Computed values

Within MACE-MPA-0 (machine-learned potential), Hf2Mo [Cmcm] is found to have a lowest Γ-point phonon frequency excluding acoustic modes (imaginary reported as negative) of 71.88 cm-1.

Within r2SCAN, Ba2Zn2Al [Immm] (lattice parameters set to Sr2Zn2Al values) is found to have an average nearest-neighbor distance of 2.908 Å and a Ba-site bond length averaged over the 15 nearest neighbours of 3.615 Å.

Within r2SCAN+D3(BJ)-ATM, RbKAuAs [P21/m] is found to have a ΔEf of -0.62 eV per atom.

RbTl3Si2Se6 [P1] was studied in SG4 (remark: doubtful: it includes the strain energy of another functional's geometry), where its energy relative to the composition-weighted average of Tl2SiSe3 and Rb2SiSe3 in their P-1 forms equals -4.537 meV per atom.

Within r2SCAN, ilmenite-type ZnSnO3 [R-3] (-1.5% biaxial strain in the (0001) plane) is found to have a cell length a of 5.220 Å, a unit-cell edge length c of 14.25 Å, a D_calc of 6.876 g/cm3, an average nearest-neighbor distance of 2.018 Å, a smallest first-neighbour distance of tin of 2.025 Å and a d_max from Sn to its first coordination shell of 2.110 Å. Measurements on unstrained ZnSnO3 (R-3) find a = 5.284, c = 14.091 Å (powder, X-ray diffraction).

LiSb3O4Br2 [Amm2] was studied in PBEsol+D3, where its average electron effective mass equals 0.56 m_e.

FrAg3S2 [P-3m1] was studied in r2SCAN (remark: without LO-TO splitting), where its highest optical phonon frequency at Γ equals 353 cm-1.

Within r2SCAN, CdMgS2 [R3m] is found to have a lowest Γ-point phonon frequency excluding acoustic modes (imaginary reported as negative) of 36.29 cm-1.

Y3Si2 [P4/mbm] was studied in PET-OMat-S (machine-learned potential), where its bulk modulus equals 73 GPa.

Ca4SrO5 [I4/m] was studied in PET-MAD-S 1.6 (machine-learned potential), where its lowest Γ-point phonon frequency excluding acoustic modes (imaginary reported as negative) equals 164.7 cm-1.

Hf2VSe4Te2 [P3m1] (lattice parameters set to Hf2SnSe4Te2 values) was studied in HSE06, where its average DOS within approximately ±0.2 eV of the Fermi level equals 0.218 states/eV per atom, its spin polarization around the Fermi energy equals 52.75 % and its largest atomic spin magnetic moment equals 1.952 μ_B.

Fe8SbAs3 [I4mm] was studied in PBEsol, where its net magnetic moment μ equals 1.10 μB per atom.

Within r2SCAN, Ni5InTe [P4/mmm] is found to have a resistivity ρ at 300 K of 21.2 μΩ cm.

Within PET-OMat-S (machine-learned potential), HgGa4Bi4Te [R3m] is found to have a c44 of 15.47 GPa, a Poisson's ratio (Voigt–Reuss–Hill average) of 0.286, a longitudinal acoustic velocity (polycrystalline average) of 2.895 km/s, a polycrystalline transverse sound velocity of 1.584 km/s and a Debye temperature from elastic wave velocities of 161.5 K.

Within PBEsol+U, BeCdZn2S4 [R3m] is found to have a cell volume per atom of 18.8 Å³ per atom.

ZnSiAs2 [R3m] was studied in PBEsol (remark: without LO-TO splitting), where its highest optical phonon frequency at Γ equals 426 cm-1.

Ti6Nb2VZn3 [Cmmm] (+2.4% biaxial strain in the (001) plane) was studied in PET-OMat-S (machine-learned potential), where its lowest Γ-point phonon frequency excluding acoustic modes (imaginary reported as negative) equals 52.03 cm-1.

InAl3P2As2 [Pmm2] was studied in r2SCAN, where its cell volume per atom equals 22.9 Å³ per atom.

dhcp Pd [P63/mmc] was studied in HSE06, where its average DOS within approximately ±0.2 eV of the Fermi level equals 1.560 states/eV per atom and its average vF equals 2.962 10⁵ m/s.

V3CuN [Pm-3m] (lattice parameters set to Co3CuN values) was studied in r2SCAN, where its average DOS within approximately ±0.2 eV of the Fermi level equals 0.816 states/eV per atom.

MgAuPd2 [P4/mmm] was studied in HSE06, where its ΔEf equals -0.65 eV per atom.

CdZnSe2 [R3m] (+2% equibiaxial strain in (0001)) was studied in mTASK, where its theoretical electronic band gap equals 2.32 eV. When unstrained CdZnSe2 (alloy, F-43m) is measured, the band gap is 2.1 eV (experimental value quoted from Adachi's 2009 compilation).

TaIrNi [P63/mmc] was studied in PBEsol, where its in-plane ρ0 × λ (⊥ c) equals 39.57 10⁻¹⁶ Ω m², its ρ0λ along c equals 18.08 10⁻¹⁶ Ω m², its Poisson's ratio (Voigt–Reuss–Hill average) equals 0.334, its longitudinal acoustic velocity (polycrystalline average) equals 5.033 km/s, its polycrystalline transverse sound velocity equals 2.513 km/s and its Debye temperature from elastic wave velocities equals 349.9 K.

Within HSE06+D3(BJ), HgGaF4 [P-1] is found to have a lowest Γ-point phonon frequency excluding acoustic modes (imaginary reported as negative) of 30.97 cm-1.